Calculated properties

(100)-oriented YRu2Ge2 surface [I4/mmm], 4.2 Å thick film by r²SCAN → D(E) averaged from about 0.2 eV below to about 0.2 eV above EF 0.977 states/eV per atom
Co2AlSi2 [P-3m1], molybdenum incorporated on the aluminum sublattice, 1 out of 6 by r²SCAN → lattice parameter a 3.911 Å, c 4.603 Å, average bond length at the dopant site (6 nearest neighbors) 2.376 Å, relative change in volume per atom 1.367 %
SrLa2AlO [P4/mmm], neutral oxygen vacancy, 30-atom simulation cell, with respect to the elemental phases by r²SCAN → ΔEf 7.37 eV
Pd3Au4Cu [C2/m], (010) surface, 10.0 Å film by HISS (remark: doubtful: it includes the strain energy of another functional's geometry) → surface energy per unit area 1.26 J m⁻²
Sc3CoIn [P6_3/mmc], nickel incorporated on the cobalt sublattice, 1 out of 6 by PET-OMat-S (machine-learned potential) → substitutional energy -0.09 eV
PdAu2Cu2Zn2 [C2/m], (001) surface, 12.5 Å film by PBEsol → electron work function 4.68 eV
ThTlAuSe3 [Cmcm] by TM (remark: doubtful: it includes the strain energy of another functional's geometry) → formation energy per atom -1.02 eV per atom
Ca2Pd3Sb4 [I4/mmm] by rev-vdW-DF2 → D(E) averaged from about 0.4 eV below to about 0.4 eV above EF 0.414 states/eV per atom
Pb3Ti2SnO9 [Pmm2], neutral titanium vacancy, 30-atom simulation cell, with respect to the elemental phases by r²SCAN → ΔEf 14.05 eV
SrPdAl3 [I4mm], (100) surface, 10.8 Å film by mBEEF (remark: doubtful: it includes the strain energy of another functional's geometry) → surface energy per unit area 1.06 J m⁻²
K2CuNbSe4 [Fddd], (010) surface, 10.0 Å film by PET-OMAD-S+D3(BJ) (machine-learned potential) → surface energy per unit area 0.49 J m⁻²
(110)-oriented Ta3Mo2Fe surface [P4/mmm], 6.7 Å thick film by EAM (force field) → surface energy per unit area 2.22 J m⁻²
(001)-oriented VNbO4 surface [I4_1/a], 10.1 Å thick film by r²SCAN (remark: doubtful: the cells may differ in a second way, such as a distortion that only some of them made, so their differences needn't come from the stated change) → surface energy per unit area 0.39 J m⁻²
(100)-oriented CsCuF3 surface [I4/mcm], 12.9 Å thick film by r²SCAN → electron work function 5.70 eV
Sc3NiGa3Ge2 [P-62m] by HSE06 → calculated E_gap 0.00 eV
ordered In0.75Al0.25P0.25As0.75 [Pm], neutral native aluminum interstitial, 32-atom simulation cell, with respect to the elemental phases by r²SCAN → ΔEf 3.35 eV
Hf6CoP2 [P31m], tantalum incorporated on the hafnium sublattice (14-fold site), 1 out of 18 by PBEsol → substitutional energy 0.15 eV
InTe, neutral tellurium vacancy in a sheet, calculated in a cell of 36 atoms by PBEsol → CBM depth below vacuum 4.58 eV
(11-20)-oriented MgLu2TiO6 surface [R-3], 8.1 Å thick film by HSE06 → mean nearest-neighbour (NN) spacing 1.980 Å, film thickness measured between the outermost atomic centers 7.251 Å, minimum atomic pair distance r_min 1.820 Å
(110)-oriented YZrN2 surface [P4/mmm], 7.0 Å thick film by TM → D(E) averaged from about 0.2 eV below to about 0.2 eV above EF 0.201 states/eV per atom
CsRbCd2P2 [P-3m1], Sb substituting for P, 1 in 8 by PBEsol+D3(BJ) (remark: doubtful: it includes the strain energy of another functional's geometry) → substitutional energy 0.20 eV
Ir2Zn2B [P4/mbm] by PBEsol → D(E) averaged from about 0.2 eV below to about 0.2 eV above EF 0.394 states/eV per atom, polycrystalline shear modulus in the Voigt-Reuss-Hill approximation 72.77 GPa, isotropic Young's modulus in the Voigt–Reuss–Hill (VRH) scheme 196.5 GPa, elastic stiffness c11 335.6 GPa, elastic stiffness c12 251.4 GPa, elastic stiffness c13 128.9 GPa
HfS3 [P21/m], Au substituting for S (site 1 of 3), 1 in 24 by HSE06+D3(BJ) → calculated HOMO-LUMO gap 0.000 eV
Sc4S [R-3m] by HSE12s → calculated E_gap 0.00 eV
ordered In0.25Ga0.75Sb [Pm-3m] by SevenNet-0 (machine-learned potential) → Debye temperature from elastic constants 193.3 K
Ca3LaAu4 [Im-3m], neutral native calcium interstitial, calculated in a cell of 32 atoms by r²SCAN → largest displacement magnitude among host-lattice atoms 1.310 Å
Ag8Zn2Ga, (001) film, about 12 Å thick (on the ordered crystal's own axes), with Mg for the outermost Ag by LDA → D(E) averaged from about 0.2 eV below to about 0.2 eV above EF 0.300 states/eV per atom
ordered PbSe0.5S0.5 [P4/mmm], at a (001) biaxial strain of +0.75% by r²SCAN → calculated widest DOS gap near the Fermi level EF 0.489 eV, calculated HOMO-LUMO gap 0.489 eV; vs measured: unstrained PbSe0.5S0.5 (alloy, Fm-3m): band gap = 0.33 eV (300 K)
ordered ZnSe0.25Te0.75 [Cm] by LDA → hole effective mass mh* harmonically averaged over directions 0.233 m0
(110)-oriented NiCuAl2 surface [Fm-3m], 4.1 Å thick film by PBEsol (remark: doubtful) → D(E) averaged from about 0.2 eV below to about 0.2 eV above EF 0.326 states/eV per atom
Ba4Na4Se3SF4 [I4mm] by HSE06 → formation energy per atom -2.51 eV per atom
(010)-oriented Ti2W surface [P2_1/m], 6.7 Å thick film by r²SCAN → D(E) averaged from about 0.2 eV below to about 0.2 eV above EF 1.355 states/eV per atom